DFT results

crystal & symmetry & case & lab value & functional & remark & result \\
\hline
TiTaCu & P4/nmm & - & - & HSE & - & mean density of states in a window of roughly ±0.2 eV centred on E$_F$ 0.728 states/eV per atom \\
Li$_4$Zn$_4$As$_3$P & Cm & - & - & r²SCAN+D3(BJ)-ATM & - & ΔH$_f$ -0.61 eV/atom \\
Ag$_3$TaSSe$_3$ & R3m & (0001)-plane biaxial strain: -2.25%, cell clamped out of plane & - & rev-vdW-DF2 & - & theoretical E$_{gap}$ 1.36 eV \\
YCo$_2$Ge$_2$ & I4/mmm & ε$_{biax}$ = +3% in the (001) plane & - & DFT-LDA & - & mean density of states in a window of roughly ±0.2 eV centred on E$_F$ 0.922 states/eV per atom; strain energy 16.81 meV atom⁻¹; average of the two in-plane principal stresses (tension taken as positive) 5.647 GPa \\
Cu$_3$AsS$_4$ & P-43m & -1% uniaxial strain parallel to [110] & unstrained Cu3AsS4 (Pmn21): volume = 18.27 Å³/atom (diffraction) & GGA-PBEsol & - & cell volume per atom 17.8 A^3/atom \\
Ir$_5$Pt & Cmmm & ε$_{biax}$ = +1% in the (001) plane & - & r²SCAN & - & longest Ir bond length in the first coordination shell 2.797 Å; out-of-plane strain normal to (001) -0.835 % \\
Zn$_6$S$_3$Se$_2$Te & P3m1 & - & - & DFT-LDA & doubtful: it includes the strain energy of another functional's geometry & ΔH$_f$ -0.69 eV/atom \\
MgPt$_2$Si & I4/mmm & - & - & GGA-PBEsol & - & in-plane ρ$_0$ × λ (⊥ c) 11.26 10⁻¹⁶ Ω m²; out-of-plane (c-axis) ρλ product 5.975 10⁻¹⁶ Ω m² \\
ZnO & P63mc & +0.5% biaxial strain in the (11-20) plane & unstrained ZnO (hexagonal, P63mc): band gap = 3.35 eV & GW (G0W0 from r²SCAN) & - & theoretical E$_{gap}$ 2.20 eV \\
L12 MnNi$_3$ & Pm-3m & - & a = 3.593 Å (diffraction) & r²SCAN & - & a-axis length 3.548 Å; mass per unit volume 8.589 g/cm3; mean NN distance 2.509 Å; minimum distance from Mn to its nearest neighbors 2.509 Å; longest Mn bond length in the first coordination shell 2.509 Å \\
Hg$_6$S$_5$Se & P31m & - & - & Stillinger-Weber (force field) & - & bulk modulus K 65 GPa \\
RbCu$_3$O$_2$ & P-3m1 & - & - & r²SCAN & without LO-TO splitting & ω$_{max}$(Γ) 640 cm-1 \\
La4Pt4SbP3 & Imm2 & on the lattice of La4Pt4SbAs3 & - & GGA-PBEsol & - & min. optical phonon freq. at Γ (imag. as negative) 18.03 cm-1 \\
Ta$_2$Si$_3$C$_4$Ge & I-4m2 & - & - & MACE-MPA-0 (machine-learned potential) & - & bulk modulus K 125 GPa \\
In$_3$Al$_3$P$_5$Sb & Cm & - & - & GGA-PBEsol & - & electron effective mass m* 0.15 m_e \\
KNaCu$_2$Se$_2$ & P-3m1 & ε$_{biax}$ = -1% in the (0001) plane & - & GGA-PBEsol & - & strain energy 2.212 meV atom⁻¹; average of the two in-plane principal stresses (tension taken as positive) -1.680 GPa \\
BaNi$_3$Cu$_2$ & P6/mmm & - & - & AM05 & - & ΔH$_f$ 0.10 eV/atom \\
V4CN3 & Pmm2 & - & - & GGA-PBEsol & - & mean density of states in a window of roughly ±0.2 eV centred on E$_F$ 0.573 states/eV per atom; Voigt–Reuss–Hill shear modulus 242.2 GPa; VRH Young's modulus 589.0 GPa; ν$_{VRH}$ 0.216; v$_L$ (polycrystal) 10.30 km s⁻¹; polycrystalline shear wave velocity 6.199 km s⁻¹ \\
Ba3IrO6 & C2/m & - & - & optPBE-vdW & not the ground state & ΔH$_f$ -2.25 eV/atom \\
AlGaSeS & Pm & - & - & rVV10 & - & ΔH$_f$ -0.77 eV/atom \\
LiNbRhIn & F-43m & - & - & PBE0 & - & theoretical E$_{gap}$ 1.71 eV \\
palmierite-type Ba$_3$Nb$_2$O$_8$ & - & - & volume = 17.29 Å³/atom (diffraction) & r²SCAN+rVV10 & - & cell volume per atom 17.1 A^3/atom \\
HfTiN2O & I4mm & +1.6% biaxial strain in the (110) plane, other dimensions held & - & r²SCAN & - & strain energy 10.42 meV atom⁻¹; average of the two in-plane principal stresses (tension taken as positive) 6.445 GPa \\
Ca$_5$S$_4$Se & C2/m & - & - & r²SCAN & - & a-axis length 13.47 Å; b lattice parameter 4.061 Å; c lattice constant 9.951 Å; mass per unit volume 2.857 g/cm3; mean NN distance 2.845 Å; conventional unit cell angle β 119.5 deg \\